First-principles data

formula; symmetry; system; method; remark; result; experiment
Sr₂N₂Cl; C2/c; neutral Cl-on-N antisite defect (ClN), 30-atom cell; r²SCAN+D3(BJ)-ATM; -; average DOS within approximately ±0.4 eV of the Fermi level 0.277 states/eV per atom; -
FeIr2; P21/m; neutral H interstitial, 24-atom cell; vdW-DF-cx; -; "average DOS within approximately ±0.4 eV of the Fermi level 1.038 states/eV per atom; spin polarization near E_F 0.45 %; net spin magnetisation per cell 0.118 μB; maximum local spin moment 2.241 μB"; -
Pd2Te3; R-3c; I substituting for Te, 1 in 18; GGA-PBEsol; -; average DOS within approximately ±0.4 eV of the Fermi level 0.531 states/eV per atom; -
AgRh₂Se₄; I4₁/amd; -; HSE; -; average DOS within approximately ±0.4 eV of the Fermi level 0.404 states/eV per atom; -
SnNiCuAg; Ama2; substitutional Au impurity at the Cu site (AuCu), 1 in 8; vdW-DF-cx; -; average DOS within approximately ±0.4 eV of the Fermi level 0.450 states/eV per atom; -
La2PdZnAs2O2; P-4m2; neutral O vacancy (site 2 of 2), 32-atom cell; r²SCAN; -; average DOS within approximately ±0.4 eV of the Fermi level 0.365 states/eV per atom; -
B2 iron monoaluminide; -; -; r²SCAN; -; "average DOS within approximately ±0.4 eV of the Fermi level 1.033 states/eV per atom; spin polarization near E_F -79.24 %; maximum local spin moment 0.875 μB"; ordered moment = 0 μB (for Fe)
ZnPt₆Sb; P4/mmm; -; r²SCAN+SOC; -; average DOS within approximately ±0.4 eV of the Fermi level 0.458 states/eV per atom; -
VNbTa₄N₆; P6̄; neutral vacancy on the Ta sublattice (v_Ta) (site 2 of 3), 36-atom cell; GGA-PBEsol; -; average DOS within approximately ±0.4 eV of the Fermi level 0.242 states/eV per atom; -
PdTa; P4/nmm; substitutional Mn impurity at the Pd site (MnPd), 1 in 16; HSE; -; average DOS within approximately ±0.4 eV of the Fermi level 0.399 states/eV per atom; -
ordered Hf₀.₅Ti₀.₅Se₁.₅Te₀.₅; P3m1; substitutional Sb impurity at the Te site (SbTe), 1 in 4; v2-sregTM; -; average DOS within approximately ±0.4 eV of the Fermi level 0.400 states/eV per atom; -
YbCu4Cd; F-43m; neutral H interstitial, 24-atom cell; GGA-PBEsol; doubtful: the average over energy may be far from the value at the Fermi level itself, and can even change the other way; average DOS within approximately ±0.4 eV of the Fermi level 1.943 states/eV per atom; -